DFT results

[r²SCAN, from the Fermi surface] tetragonal AlV₂ (space group I4/mmm, tetragonal): mean plasma frequency = 3.70 eV
[DFT-HSE06] cubic Cl₆Cs₂LiLu (space group Fm3̄m, cubic): magnetization M = 0.0 μB/atom
[DFT-r2SCAN] tetragonal AgAsMn (space group P4/nmm, tetragonal): maximum local magnetic moment = 4.00 μ_B, magnetisation μ0M = 0.00 T, energy change from FM to the most stable non-FM ordering = -374.3 meV per magnetic atom
[r²SCAN+rVV10] D019 Al₃La: E_f = -0.5 eV per atom [measured: formation enthalpy -176 kJ/mol (powder, direct calorimetry)]
[DFT-r2SCAN] rhombohedral B₂KNbO₆ (space group R3̄, rhombohedral): frequency of the highest optical mode at q = 0 neglecting LO–TO splitting = 1224 cm^-1, wavenumber of the most intense Raman band in the 120–400 cm⁻¹ region = 395 cm^-1, differential Raman cross-section per unit volume of the most intense peak between 120 and 400 cm⁻¹ = 160.7 10⁻⁹ per cm and steradian, total Raman efficiency S_tot in the 120–400 cm⁻¹ window without LO lines = 181.1 10⁻⁹ per cm and steradian, integrated intensity of the strongest Raman peak between 120 and 400 cm⁻¹ relative to the whole spectrum = 27 %
[DFT-r2SCAN] tetragonal AgLa₂O₄ (space group I4/mmm, tetragonal): calculated Eg = 0.0 eV
[DFT-PBEsol] tetragonal HfTe (space group P4/nmm, tetragonal): ρ(300 K) for 8 nm × 8 nm wire = 95.4 μΩ·cm
[PBEsol, Reuss's bound at 300 K] cubic LiPRh₂ (space group Fm3̄m, cubic): PBEsol Reuss bulk modulus KR at room temperature = 203.3 GPa
[DFT-r2SCAN] NP-LaPtSn: magnetization M = 0.0 μB/atom
[a calculation of effective masses (r²SCAN on HSE06's structure, without spin-orbit coupling)] Ga2AsSeBr (space group Pmn21): average effective mass of holes = 0.34 mₑ, electron DOS mass = 0.27 mₑ, effective electron mass mn* in the direction of lowest mass = 0.14 mₑ, largest principal value of the conduction-band effective mass tensor = 0.62 mₑ, vertical energy gap from the conduction band edge to the next band up = 0.61 eV, hole density-of-states effective mass = 0.98 mₑ
[DFT-HSE06] rhombohedral GaO₃Rh (space group R3̄, rhombohedral): calculated Eg = 3.4 eV
[DFT-r2SCAN] trigonal Be₂MgO₈V₂ (space group P3̄, trigonal) (remark: the crystal is unstable): energy liberated by reaction with solid H2O = 0.09 eV per molecule